Simulation summary

In the lab, VCl3 (R-3) shows a volume of 22.62 Å³/atom (diffraction). With PBE+D3(BJ), we obtain for VCl3 (vanadium chloride) in R-3 a volume of 21.8 Å³/atom.
With EAM (force field), we obtain for Ti3Pb in P63/mmc a volume of 22.1 Å³/atom.
Calculations on Bi4Sb4S6Te5Se in Pm with PBE+D3(BJ) yield a volume of 27.9 Å³/atom.
Calculations on Hf2CO in R-3m with DFT-PBEsol yield a volume of 12.0 Å³/atom.
Calculations on CoCuSi4 (cobalt copper silicide) in R-3m with SevenNet-0 (machine-learned potential) (remark: doubtful: it relaxed to a cell whose proportions differ from the given one's by over 8%) yield a volume of 13.7 Å³/atom.
With DFT-PBEsol, we obtain for Na2Mg2SbAs in Pmma a volume of 24.9 Å³/atom.
With DFT-PBEsol, we obtain for Cs3RbF4 in Pm-3m a volume of 25.5 Å³/atom.
Calculations on SnSi2Ge3 in Imm2 with DFT-PBEsol yield a volume of 23.5 Å³/atom.
Calculations on NaI3O8 in P-4 with vdW-DF yield a volume of 17.0 Å³/atom.
Calculations on PbBi2Te4 (lead bismuth telluride) in R3m with DFT (LDA) yield a volume of 33.0 Å³/atom.
Calculations on In2Ga2SbAsBi2 in R3m with PET-OMAD-S (machine-learned potential) yield a volume of 31.5 Å³/atom.
Calculations on Al3Ga3As4Sb2 in Cm with DFT-r2SCAN yield a volume of 24.8 Å³/atom.